Simulation summary

When RbKPdP2 (Cmcm) is calculated with r2SCAN+rVV10, the volume per atom is 26 Å³ per atom.
When NaAcO2 (I41/amd) is calculated with DFT (r2SCAN), the formation energy from the elements is -2.8 eV per atom.
When SrTiCl6 (R-3) is calculated with r2SCAN+rVV10, the volume per atom is 26 Å³ per atom.
When tetragonal Nb3Si2 (P4/mbm, tetragonal) is calculated with isotropic Eliashberg theory in PBEsol, the superconducting transition temperature from isotropic Eliashberg theory is 5.2 K.
We ran hybrid DFT (HSE06) on double perovskite Ba2YBiO6 (Fm-3m, cubic) and found that its formation energy from the elements is -2.5 eV per atom.
We ran PBEsol with the coupling to phonons on rhombohedral In2Pb4Sn (R-3m, rhombohedral) and found that its Sommerfeld coefficient is 19.49 mJ/(mol K²).
When cubic KCaIrH6 (F-43m, cubic) is calculated with hybrid DFT (HSE06), the computed energy gap is 4.6 eV.
When tetragonal LiCuO (I4/mmm, tetragonal) is calculated with DFT (r2SCAN), the shear modulus of elasticity is 36 GPa and the modulus of elasticity is 93 GPa.
We ran DFT (r2SCAN) on rhombohedral ScZrP2 (R-3m, rhombohedral) and found that its magnetic moment is 0.0 μ_B/atom.
When monoclinic BiHF6 (P21, monoclinic) is calculated with r2SCAN+rVV10, the magnetic moment is 0.0 μ_B/atom.
We ran DFT (r2SCAN) on monoclinic BiSbTeSe2 (P21/m, monoclinic) and found that its clamped-ion dielectric permittivity ε(∞) is 21.10. In the lab, BiSbTeSe2 (alloy, R-3m) shows an electronic permittivity of 35 (in the basal plane, infrared reflectance and interference fringes).
We ran DFT (r2SCAN) on orthorhombic Gd3B2N3 (Cmmm, orthorhombic) and found that its formation energy from the elements is -1.5 eV per atom.